Simulation summary

With MACE-MPA-0 (machine-learned potential), we obtain for diaspore (AlHO2) a volume of 7.6 A^3/atom. As measured, it has a volume of 7.38 Å³/atom (diffraction).

Calculations on rhombohedral ordered AlP0.25As0.5Sb0.25 (No. 160) with DFT-LDA yield a formation enthalpy of -0.42 eV atom⁻¹.